Calculated properties

According to SevenNet-l3i5 (machine-learned potential), rhombohedral copper aluminum ditelluride (CuAlTe2) (R-3m, No. 166) (remark: without LO-TO splitting) has a highest-frequency Γ mode without LO–TO splitting of 262 1/cm. In the lab, unstrained CaF2 (fluorite, Fm-3m) shows a highest zone-centre phonon of 320 cm⁻¹ (Raman spectroscopy). According to GGA-PBEsol, fluorite calcium fluoride (+4.5% isotropic strain within the (001) plane) (remark: without LO-TO splitting) has a highest-frequency Γ mode without LO–TO splitting of 328 1/cm. Measurements on GeO2 (P42/mnm) find a highest zone-centre phonon of 870 cm⁻¹ (rutile, B2g Raman). At the CHGNet 0.3.0 (machine-learned potential) level, rutile GeO2 (P42/mnm) (remark: without LO-TO splitting) shows a highest-frequency Γ mode without LO–TO splitting of 766 1/cm. According to PET-OMat-S (machine-learned potential), B2 AuY (Pm-3m, No. 221) (remark: without LO-TO splitting) has a highest-frequency Γ mode without LO–TO splitting of 95 1/cm. At the GGA-PBEsol level, rhombohedral NaNCO (R3m, No. 160) (+1% isotropic strain within the (0001) plane) (remark: without LO-TO splitting) shows a highest-frequency Γ mode without LO–TO splitting of 2262 1/cm. According to PET-OMat-S (machine-learned potential), cubic CoAuAl2 (Fm-3m, No. 225) (remark: without LO-TO splitting) has a highest-frequency Γ mode without LO–TO splitting of 276 1/cm. In the lab, Sn (alpha-Sn, diamond structure, Fd-3m) shows a highest zone-centre phonon of 197 cm⁻¹ (film, Raman spectroscopy). At the GGA-PBE level, α-Sn (Fd-3m) (-2% uniaxial strain along [111]) (remark: without LO-TO splitting) shows a highest-frequency Γ mode without LO–TO splitting of 181 1/cm. At the GGA-PBEsol level, tetragonal Sc2GaN3 (I4/mmm, No. 139) (remark: without LO-TO splitting) shows a highest-frequency Γ mode without LO–TO splitting of 648 1/cm. According to GGA-PBEsol, tetragonal WNbSi4 (P4/mmm, No. 123) (remark: without LO-TO splitting) has a highest-frequency Γ mode without LO–TO splitting of 408 1/cm. According to GGA-PBE, B2 LiHg (remark: without LO-TO splitting) has a highest-frequency Γ mode without LO–TO splitting of 241 1/cm. As measured, unstrained ZnS (F-43m) has a highest zone-centre phonon of 277 cm⁻¹ (Raman scattering at room temperature). According to GGA-PBEsol, wurtzite ZnS (P63mc) (+1.5% biaxial strain in the (0001) plane) (remark: without LO-TO splitting) has a highest-frequency Γ mode without LO–TO splitting of 334 1/cm. According to PET-OMat-S (machine-learned potential), LaAu2B2 (I4/mmm) (remark: without LO-TO splitting) has a highest-frequency Γ mode without LO–TO splitting of 794 1/cm. At the GGA-PBEsol level, HfNbSi2 (R-3m) (remark: without LO-TO splitting) shows a highest-frequency Γ mode without LO–TO splitting of 387 1/cm. At the r²SCAN level, perovskite KVF3 (Pm-3m) (remark: not the ground state; without LO-TO splitting) shows a highest-frequency Γ mode without LO–TO splitting of 487 1/cm. Measurements on SrO (Fm-3m) find a highest zone-centre phonon of 227 cm⁻¹ (infrared dielectric response). According to GGA-PBE, rock-salt SrO (Fm-3m) (remark: without LO-TO splitting) has a highest-frequency Γ mode without LO–TO splitting of 191 1/cm. Experimentally, CuGaO2 (R-3m) has a highest zone-centre phonon of 729 cm⁻¹ (rhombohedral delafossite, Raman spectroscopy). At the GGA-PBEsol level, delafossite copper gallium oxide (remark: without LO-TO splitting) shows a highest-frequency Γ mode without LO–TO splitting of 705 1/cm. According to GGA-PBEsol, cubic Li2PdIn (F-43m, No. 216) (remark: without LO-TO splitting) has a highest-frequency Γ mode without LO–TO splitting of 384 1/cm. At the GGA-PBEsol level, tetragonal Co2ZrSi2 (I4/mmm, No. 139) (remark: without LO-TO splitting) shows a highest-frequency Γ mode without LO–TO splitting of 514 1/cm. At the GGA-PBEsol level, trigonal AlBP2 (P3m1, No. 156) (remark: without LO-TO splitting) shows a highest-frequency Γ mode without LO–TO splitting of 696 1/cm. According to PET-OMAD-S (machine-learned potential), rhombohedral Ni3Pb2S2 (R-3m, No. 166) (remark: without LO-TO splitting) has a highest-frequency Γ mode without LO–TO splitting of 369 1/cm. At the GGA-PBEsol level, antifluorite sodium selenide (Fm-3m, No. 225) (pressurized to 1 GPa) (remark: without LO-TO splitting) shows a highest-frequency Γ mode without LO–TO splitting of 187 1/cm. At the AM05 level, hexagonal close-packed lutetium (remark: without LO-TO splitting) shows a highest-frequency Γ mode without LO–TO splitting of 124 1/cm. According to SevenNet-l3i5 (machine-learned potential), rhombohedral WVN (R3m, No. 160) (remark: without LO-TO splitting) has a highest-frequency Γ mode without LO–TO splitting of 468 1/cm. At the PET-OMAD-S (machine-learned potential) level, cubic HfCu2In (Fm-3m, No. 225) (remark: without LO-TO splitting) shows a highest-frequency Γ mode without LO–TO splitting of 171 1/cm. According to GGA-PBEsol, hexagonal Nb3ZrN4 (P-6m2, No. 187) (remark: without LO-TO splitting) has a highest-frequency Γ mode without LO–TO splitting of 656 1/cm. According to vdW-DF-C09, NaN3 (R-3m) (started as R-3m) (remark: without LO-TO splitting) has a highest-frequency Γ mode without LO–TO splitting of 2134 1/cm. According to GGA-PBEsol, orthorhombic calcium iodide (CaI2) (Pnnm, No. 58) (remark: without LO-TO splitting) has a highest-frequency Γ mode without LO–TO splitting of 194 1/cm. According to GGA-PBE, cubic rhenium trioxide (pressurized to 5 GPa) (remark: without LO-TO splitting) has a highest-frequency Γ mode without LO–TO splitting of 740 1/cm. At the r²SCAN level, WNb2CN2 (P-6m2) (remark: without LO-TO splitting) shows a highest-frequency Γ mode without LO–TO splitting of 682 1/cm. At the GGA-PBEsol level, D022-TiGa3 (I4/mmm, No. 139) (remark: without LO-TO splitting) shows a highest-frequency Γ mode without LO–TO splitting of 276 1/cm. According to LDA, tetragonal ordered Sn0.375Si0.625 (P-4m2, No. 115) (remark: without LO-TO splitting) has a highest-frequency Γ mode without LO–TO splitting of 429 1/cm. According to MACE-MPA-0 (machine-learned potential), tetragonal TiTaNb2 (P4mm, No. 99) (remark: without LO-TO splitting) has a highest-frequency Γ mode without LO–TO splitting of 202 1/cm.